First-principles data

| Formula | Space group | Case | Theory | Remark | Result | expt. |
|---|---|---|---|---|---|---|
| CuTa | Pm3̄m | starting model isostructural with CsCl | GGA-PBE | - | isotropic shear modulus μ (Hill approximation) 35.42 GPa; E_VRH 99.95 GPa; ΔE relative to the CuPt-type structure -66.01 meV atom⁻¹; Poisson's ratio νH in the Hill approximation 0.411 | - |
| HfPdS₂Te₂ | P2/m | - | AM05 | doubtful: it includes the strain energy of another functional's geometry | ΔEf -0.57 eV atom⁻¹ | - |
| AlFeO₆Y₂ | P4/mmm | under an applied pressure of 12 GPa | revTPSS | - | cell volume per atom 9.7 A^3/atom | - |
| CGe₂Si | P6̄m2 | - | rev-vdW-DF2 | - | length of lattice vector a 3.690 Å; length of lattice vector c 6.877 Å; crystallographic density Dx 3.795 g/cc; ⟨dNN⟩ 2.131 Å; shortest Ge–neighbor distance in the first coordination shell 2.131 Å; maximum first-shell Ge–neighbour separation r_max 2.131 Å | - |
| InNSbTl | P3m1 | - | r²SCAN+rVV10 | doubtful: it includes the strain energy of another functional's geometry | ΔEf 0.17 eV atom⁻¹ | - |
| CrO₄Ti | Pmn2₁ | shear strain of +2.25% between the [010] and [001] directions | GGA-PBEsol | - | electronic DOS in a window of about ±0.4 eV centered on the Fermi energy 0.195 states/eV per atom; DOS spin polarization near EF 99.77 %; largest on-site spin moment 1.634 Bohr magnetons; E(ε) − E(0) 0.634 meV atom⁻¹; shearing stress (τ) 0.867 GPa | - |
| Au3NbSe4 | P-43m | - | GGA-PBE | - | electron band mass 0.20 mₑ | - |
| hafnium titanate (HfTiO₄) | C2/m | ε = +3% along [010], all other strain components zero | GGA-PBE | - | theoretical Eg^dir 2.811 eV | - |
| Mg₂N₄SiSn | I4̄ | ε = +1.6% along [001], all other strain components zero | HSE06@PBE | - | theoretical Eg^dir 3.389 eV | - |
| zirconium titanate (ZrTiO₄) | Cmmm | biaxial ε∥ = -1.6%, (100) plane | HSE | - | theoretical Eg^dir 3.861 eV | unstrained ZrTiO4 (alloy, Pbcn): band gap = 3.65 eV (diffuse reflectance at room temperature) |
| tin disulfide (SnS₂) | Fd3̄m | biaxially strained by +1% in the (001) plane, cell otherwise fixed | GGA-PBEsol | - | E(ε) − E(0) 1.302 meV atom⁻¹; average in-plane stress (tensile positive) 0.852 GPa | - |
| Ge₂HfO₈Zr | C222 | - | GGA-PBEsol | - | cell volume per atom 12.6 A^3/atom | - |
| cupric oxide (CuO) | - | nanosheet, lattice fixed to that of SnO | WC | - | electronic DOS in a window of about ±0.2 eV centered on the Fermi energy 0.425 states/eV per atom | - |
| gallium phosphide (GaP) | R3̄m | biaxial ε∥ = -1.5%, (0001) plane | GGA-PBEsol | - | theoretical electronic band gap 0.51 eV | unstrained GaP (phase not stated): band gap = 2.24 eV (indirect, approximate) |
| Ga₃O₆Sc | R3 | - | r²SCAN+D3(BJ) | - | cell volume per atom 10.1 A^3/atom | - |
| KVO2S | P4mm | - | LAK | doubtful: it includes the strain energy of another functional's geometry | ΔEf -2.00 eV atom⁻¹ | - |
| B₂HfTi | Pmc2₁ | biaxial ε∥ = -3%, (001) plane | GGA-PBEsol | - | electronic DOS in a window of about ±0.2 eV centered on the Fermi energy 0.490 states/eV per atom; E(ε) − E(0) 32.43 meV atom⁻¹; average in-plane stress (tensile positive) -15.62 GPa | - |
| cubic potassium hexabromoselenate | Fm3̄m | - | HSEsol | - | theoretical Eg^dir 2.894 eV | - |
| α-MnTe | P63/mmc | +1% uniaxial strain along [1-100], other dimensions held | GGA-PBE | doubtful | electronic DOS in a window of about ±0.2 eV centered on the Fermi energy 0.154 states/eV per atom | - |
| LuIn2GaO6 | R3 | - | MACE-MPA-0 (machine-learned potential) | - | elastic constant C44 65.93 GPa; Poisson's ratio νH in the Hill approximation 0.317; polycrystalline longitudinal sound velocity 5.749 km s⁻¹; polycrystalline transverse sound velocity 2.979 km s⁻¹; elastic Debye temperature θD 428.4 K | - |
| ZrGeTe | P4/nmm | +2.4% uniaxial strain along [001] | LDA | without LO-TO splitting | highest-frequency Γ mode without LO–TO splitting 237 1/cm | - |
| chromium niobate (CrNbO₄) | Cmmm | - | r²SCAN | - | net magnetic moment μ 0.50 μ_B/atom | - |
| AlBP₂ | P3m1 | - | LDA | - | electronic DOS in a window of about ±0.2 eV centered on the Fermi energy 0.290 states/eV per atom | - |
| cubic barium zirconate | - | biaxial ε∥ = -0.75%, (001) plane | rigid-ion Morse (force field) | - | cell volume per atom 14.6 A^3/atom | unstrained BaZrO3 (Pm-3m): volume = 14.73 Å³/atom (diffraction) |